Calculations on a Sc$_\text{Au}$ center in B11 TiAu (1 in every 16 substituted) with HSE06 yield a substitution energy of 1.10 eV.
With HSE06, we obtain for Hf$_{2}$Ti$_{4}$In$_{3}$(1 0 0) [C2/m, no. 12] (film thickness 13.8 Å) a work function of 3.94 eV.
Calculations on Mo$_{2}$CoNi$_{2}$Si$_{4}$(10$\bar{1}$0) [P$\bar{3}$m1, no. 164] (film thickness 13.0 Å) with r2SCAN yield a density of states within about 0.2 eV of the Fermi level of 0.699 states/eV per atom.
Calculations on a Si$_\text{Sn}$ center in ordered Sn$_{0.25}$Ge$_{0.75}$ [R$\bar{3}$m, no. 166] (1 in every 8 substituted) with optB88-vdW yield a density of states within about 0.4 eV of the Fermi level of 0.078 states/eV per atom.
With HSE06, we obtain for Cd$_{2}$HgSe$_{2}$Te [Cm, no. 8] a volume of 31.1 Å³/atom.
With r2SCAN+SOC, we obtain for a V$_\text{Cu}^{0}$ center (site 2 of 3) in AuCu$_{5}$ [Cmmm, no. 65] (gold-rich, 36 atoms/cell) (remark: doubtful: it includes the strain energy of another functional's geometry) a defect formation energy of 0.96 eV.
Calculations on a V$_\text{Si}^{0}$ center in Zr$_{4}$SiC$_{2}$ [P2$_{1}$/m, no. 11] (28-atom host supercell, chemical potentials taken from the elemental phases) with HSE06 (remark: doubtful: it includes the strain energy of another functional's geometry) yield a defect formation energy of 3.02 eV.
With LDA, we obtain for ZrCuGe [P4/nmm, no. 129] a density of states within about 0.4 eV of the Fermi level of 0.403 states/eV per atom.
With r2SCAN+rVV10, we obtain for a Ta$_\text{Sc}$ center in ScCu$_{5}$ [F$\bar{4}$3m, no. 216] (1 in every 4 substituted) a density of states within about 0.4 eV of the Fermi level of 0.479 states/eV per atom.
With PBEsol, we obtain for Pd$_{4}$AuZn$_{5}$ [P4/mmm, no. 123] an energy of formation of -0.50 eV/atom.
With OFR2, we obtain for Bi$_{3}$SbAsSe$_{2}$ [P$\bar{1}$, no. 2] a theoretical band gap of 0.00 eV.
With rev-vdW-DF2, we obtain for a K$_\text{Y}$ center in YB$_{6}$ [Pm$\bar{3}$m, no. 221] (1 in every 4 substituted) (remark: doubtful: it includes the strain energy of another functional's geometry) a substitution energy of 1.22 eV.
With PBEsol, we obtain for the (001) surface of Ba2HfO4 [I4/mmm] (13.3 Å film) (remark: doubtful: the cell, or its vacuum, may be too small for this result) an electron affinity of 0.86 eV.
Calculations on RhCo$_{2}$Ni(11$\bar{2}$0) [P3m1, no. 156] (film thickness 7.7 Å) with PBEsol yield a density of states within about 0.2 eV of the Fermi level of 1.333 states/eV per atom, a spin polarisation near the Fermi level of -52.78 % and a largest spin moment on one atom of 1.983 μB.
With r2SCAN, we obtain for Cu2AgSn3Sb3 [R3] a theoretical band gap of 0.00 eV.
Calculations on Zr$_{8}$Cu$_{2}$FeNi [P422, no. 89] with HSE06 yield a density of states within about 0.4 eV of the Fermi level of 0.838 states/eV per atom and an energy of mixing from Zr4CuNi and Zr4CuFe in the I422 structure of 2.838 meV/atom.
Calculations on a Sc$_\text{Ni}$ center in L12 PtNi$_{3}$ [Pm$\bar{3}$m, no. 221] (1 in every 24 substituted) with optPBE-vdW (remark: doubtful) yield a net spin moment of the cell of 14.91 μB.
Calculations on a neutral O interstitial in Hf4Zr3N7 [C2/m] (42-atom cell) with N12 yield a density of states within about 0.4 eV of the Fermi level of 0.299 states/eV per atom.
Calculations on KLiCrO4 [I-4] with PET-MAD-S 1.6 (machine-learned potential) yield a lowest optical phonon at the zone centre (negative if imaginary) of 28.90 cm⁻¹.
With r2SCAN, we obtain for CoAg$_{3}$Zn$_{4}$(1 1 0) [P4/mmm, no. 123] (film thickness 8.0 Å) (remark: doubtful) a spin polarisation near the Fermi level of -10.16 %.
Calculations on a Br$_\text{Cl}^{0}$ center in Rb$_{2}$HfClBr$_{5}$ [I4mm, no. 107] (36 atoms per supercell) with HSE06 yield a theoretical widest gap near the Fermi level of 4.353 eV and a theoretical gap between filled and empty levels of 4.353 eV.
Calculations on As substituting for S (site 3 of 5) in Hf3S5Te [P3m1] (1 in 20) with rVV10 yield a substitution energy of 2.57 eV.
With r2SCAN, we obtain for ordered MgSe$_{0.25}$Te$_{0.75}$(11$\bar{2}$0) [R3m, no. 160] (film thickness 6.7 Å) a surface energy of 0.42 J/m2.
Calculations on a Sb$_\text{Mo}$ center (site 2 of 2) in beta-MgMoO$_{4}$ (1 in every 4 substituted) with SOGGA11 yield a theoretical widest gap near the Fermi level of 3.629 eV and a theoretical gap between filled and empty levels of 0.000 eV. Experimentally, undoped MgMoO4 (C2/m) has a band gap of 4.97 eV (single crystal, optical absorption edge).